Calculated properties

With r2SCAN0, we obtain for rubidium copper titanium sulfide (Rb₂Cu₂TiS₄) [P4₂/mcm, No. 132] a cell volume per atom of 23.2 Å3/atom. Experimentally, it has a volume of 22.95 Å³/atom (153 K, diffraction).
With revTPSS, we obtain for δ-Y₂S₃ a cell volume per atom of 23.8 Å3/atom. As measured, it has a volume of 23.57 Å³/atom (293 K, diffraction).
With r2SCAN, we obtain for MnP-type IrSi [Pnma, No. 62] a cell volume per atom of 14.1 Å3/atom. As measured, IrSi (Pnma) has a volume of 13.99 Å³/atom (diffraction).
Calculations on CdI2-type MnI₂ with SCAN yield a cell volume per atom of 34.9 Å3/atom.
Calculations on intermetallic Hf₂Au [I4/mmm, No. 139] with r2SCAN0 yield a cell volume per atom of 20.3 Å3/atom. Experiment gives it a volume of 20.19 Å³/atom (diffraction).
Calculations on skutterudite CoP₃ with revTPSS yield a cell volume per atom of 14.0 Å3/atom. Experiment gives it a volume of 14.33 Å³/atom (diffraction).
With r2SCAN, we obtain for BaSn5 [P6/mmm] a cell volume per atom of 30.4 Å3/atom.
With vdW-DF-cx, we obtain for yttrium nickel carbide (YNiC₂) [Amm2, No. 38] a cell volume per atom of 11.9 Å3/atom.
Calculations on KSi₂P₃ [C2/c, No. 15] with r2SCAN-L yield a cell volume per atom of 22.4 Å3/atom. Experiment gives it a volume of 22.44 Å³/atom (296 K, diffraction).
Calculations on MoPt [Pmma] with MS2 yield a cell volume per atom of 14.9 Å3/atom.
With PBE+D3, we obtain for SmAlO3 [Pnma] a cell volume per atom of 10.5 Å3/atom. Experiment gives it a volume of 10.46 Å³/atom (diffraction).
Calculations on orthorhombic Cr₇C₃ with B3LYP yield a cell volume per atom of 11.2 Å3/atom. In experiments on it, the volume is 9.63 Å³/atom (diffraction).
With HSEsol, we obtain for CuSr₂O₂Cl₂ [I4/mmm, No. 139] a cell volume per atom of 17.1 Å3/atom. In experiments on it, the volume is 17.63 Å³/atom (diffraction).
With LDA, we obtain for B1 PrAs a cell volume per atom of 26.4 Å3/atom. In experiments on it, the volume is 26.96 Å³/atom (diffraction).
With SCAN, we obtain for K₂CeP₂O₈ [I4₁/amd, No. 141] a cell volume per atom of 15.9 Å3/atom. As measured, it has a volume of 15.86 Å³/atom (diffraction).
With revTPSS, we obtain for yttrium nickel germanide (YNiGe₃) [Cmmm, No. 65] a cell volume per atom of 17.6 Å3/atom.
With HSE06+D3, we obtain for orthorhombic ZrSrO₃ [Pnma, No. 62] a cell volume per atom of 13.4 Å3/atom. As measured, it has a volume of 13.79 Å³/atom (diffraction).
With LDA, we obtain for strontianite (SrCO₃) a cell volume per atom of 12.1 Å3/atom. Experiment gives SrCO3 (Pnma) a volume of 12.95 Å³/atom (diffraction).
With vdW-DF2, we obtain for CsCl-type RhHf a cell volume per atom of 18.6 Å3/atom. As measured, RhHf (Pm-3m) has a volume of 16.80 Å³/atom (diffraction).
Calculations on cubic CaZrO3 [Pm-3m] with LDA yield a cell volume per atom of 13.4 Å3/atom. Experimentally, CaZrO3 (Pm-3m) has a volume of 12.99 Å³/atom (diffraction).
With optB86b-vdW, we obtain for barium samarium indium selenide (Ba₂SmInSe₅) [Cmc2₁, No. 36] a cell volume per atom of 29.9 Å3/atom. Measurements on it find a volume of 29.67 Å³/atom (153 K, diffraction).
With r2SCAN+D4, we obtain for K4Si23 [Pm-3n] a cell volume per atom of 20.0 Å3/atom. Measurements on it find a volume of 20.24 Å³/atom (diffraction).
Calculations on MnPSe₃ [R3̄, No. 148] with vdW-DF3-opt2 yield a cell volume per atom of 22.7 Å3/atom.
With PBE+D3, we obtain for zircon-type VDyO₄ a cell volume per atom of 13.3 Å3/atom. Measurements on it find a volume of 13.34 Å³/atom (diffraction).
Calculations on orthorhombic CrAg₂O₄ with r2SCAN+D3 (remark: D3 may have made this false) yield a cell volume per atom of 13.4 Å3/atom. Experimentally, it has a volume of 13.99 Å³/atom (diffraction).
Calculations on CrPdO₂ delafossite with optB88-vdW yield a cell volume per atom of 11.2 Å3/atom.
With optB88-vdW, we obtain for aluminum chloride (AlCl₃) [C2/m, No. 12] a cell volume per atom of 22.3 Å3/atom. As measured, it has a volume of 22.09 Å³/atom (diffraction).
Calculations on Rb₂Zn₃Se₄O₁₂ [P2₁/c, No. 14] with revPBE+D3 yield a cell volume per atom of 17.7 Å3/atom. In experiments on it, the volume is 17.32 Å³/atom (293 K, diffraction).
Calculations on L12 Al₃Sc with revTPSS yield a cell volume per atom of 16.9 Å3/atom.
Calculations on Bi2Mo3O12 [P21/c] with optB86b-vdW yield a cell volume per atom of 14.0 Å3/atom. In experiments on it, the volume is 14.13 Å³/atom (296 K, diffraction).
Calculations on calcite-type CdCO₃ with r2SCAN yield a cell volume per atom of 11.5 Å3/atom. When it is measured, the volume is 11.39 Å³/atom (diffraction).
With revTPSS, we obtain for yttrium chloride (YCl₃) [C2/m, No. 12] a cell volume per atom of 39.1 Å3/atom. In experiments on YCl3 (C2/m), the volume is 31.05 Å³/atom (diffraction).